Within DFT (PBE), GaCd2CuTe4 in Cm is found to have an average Te-site bond length (4 nearest neighbors) of 2.755 Å. Within DFT (LDA), FeF3 (iron(III) fluoride) in Pm-3m is found to have a volume of 14 A^3/atom. Measurements on FeF3 (R-3c) find a volume of 12.98 Å³/atom (diffraction). Within DFT (PBEsol), Mo2W in Fmmm (+2% uniaxial deformation along [001]) is found to have a DOS near E_F (about ±0.2 eV) of 0.544 states/eV per atom, a mean Fermi velocity ⟨v_F⟩ of 7.775 10⁵ m/s and a uniaxial stress (tension positive) of 6.544 GPa. TlNaO in P6_3mc (+1% biaxial strain in (0001), no Poisson relaxation) was studied in DFT (r2SCAN), where its calculated lowest direct bandgap equals 1.915 eV. Al3Pt2 in P-3m1 (-0.8% (0001) biaxial strain) was studied in optB86b-vdW, where its volume equals 16 A^3/atom. LaKSiS4 in P2_1/m was studied in DFT (r2SCAN) (remark: doubtful), where its direction-averaged hole mass m_h (harmonic mean) equals 0.713 m_e. Within PET-MAD-S 1.6+D3(BJ) (machine-learned potential), ordered MgGe0.5Si0.5N2 in Pc (-0.8% uniaxial deformation along [100]) is found to have a volume of 11 A^3/atom. Au2Al in P63/mmc was studied in DFT (r2SCAN), where its ΔE_f equals -0.2 eV atom⁻¹. When Au2Al (phase not stated) is measured, the formation enthalpy is -25 kcal/mol (298 K). Within DFT (r2SCAN), cubic BaTiO3 in Pm-3m (+1.5% uniaxial strain along [111]) is found to have a calculated E_gap of 2.1 eV. As measured, unstrained BaTiO3 (Pm-3m) has a band gap of 3.41 eV (thermal gap from high-temperature equilibrium conductivity (above 600 C), conductivity minimum vs PO2). Within r2SCAN+rVV10, SnTiAs2S2 in Imm2 is found to have a DOS near E_F (about ±0.2 eV) of 0.511 states/eV per atom. rock-salt scandium nitride (P = 20 GPa) was studied in DFT (r2SCAN), where its volume equals 11 A^3/atom. Experiment gives ScN (Fm-3m) at ambient pressure a volume of 10.94 Å³/atom (diffraction). KMnH3 in Pm-3m (spins ferromagnetic) was studied in DFT (PBE), where its calculated E_gap equals 0.0 eV. ordered In0.5Al0.5P0.5As0.5 in Pmm2 (shear strain of +1.8% between the [100] and [010] directions) was studied in DFT (PBEsol), where its electron effective mass m* equals 0.10 m_e. Within DFT (LDA), ordered W0.75Mo0.25Se2 in Imm2 is found to have a calculated E_gap of 0.8 eV. Within PET-OMAD-S (machine-learned potential), WMg in Cmmm (+0.75% (001) biaxial strain) is found to have a lowest optical phonon frequency at Γ (imaginary shown as negative) of 101.2 1/cm. Within PET-OMat-S (machine-learned potential), ordered In0.5Ga0.5P0.5As0.5 in Pmm2 is found to have a ΔE_f of -0.3 eV atom⁻¹. Within CHGNet 0.3.0 (machine-learned potential), Hf2SeSF4 in P4/mmm (shear strain of +1.8% between the [001] and [110] directions) is found to have an elastic strain energy of 0.459 meV atom⁻¹ and a shearing stress (τ) of 0.359 GPa. Within DFT (PBE), ordered ZrIn1.5Al1.5 in P-4m2 (+1.5% uniaxial deformation along [001]) is found to have a DOS near E_F (about ±0.2 eV) of 0.531 states/eV per atom, an elastic strain energy of 0.701 meV atom⁻¹ and a uniaxial stress (tension positive) of 0.805 GPa. orthorhombic ZnGeN2 in Pna21 (+3% biaxial strain in the (001) plane) was studied in DFT (PBEsol) (remark: doubtful), where its ⟨σ_∥⟩ (tension positive) equals 10.60 GPa. Within r2SCAN+rVV10, GaBNP in P3m1 is found to have an a of 2.574 Å, a c-axis lattice parameter of 9.190 Å, a mass per unit volume of 3.952 g/cm^3, an average nearest-neighbor distance ⟨d_NN⟩ of 2.030 Å, a shortest Ga–neighbor distance in the first coordination shell of 2.574 Å and a maximum first-shell bond length around gallium of 2.749 Å. Within DFT (PBE), Al2In3BN6 in P31m (+1% uniaxial deformation along [0001]) is found to have a mean ε_trans of -0.253 %. Within DFT (PBE), ScBP2 in Cm is found to have an average P-site bond length (first coordination sphere) of 2.174 Å. Within DFT (PBEsol), Zn2MgO3 in P3m1 (-3% (0001) biaxial strain) is found to have an a of 3.155 Å, a c-axis lattice parameter of 15.94 Å, a mass per unit volume of 4.908 g/cm^3, an average nearest-neighbor distance ⟨d_NN⟩ of 1.949 Å, a shortest Zn–neighbor distance in the first coordination shell of 1.953 Å and a maximum first-shell bond length around zinc of 1.961 Å. Within DFT (PBEsol), MgSnO3 in R32 (-1.2% uniaxial strain along [11-20]) is found to have a volume of 11 A^3/atom.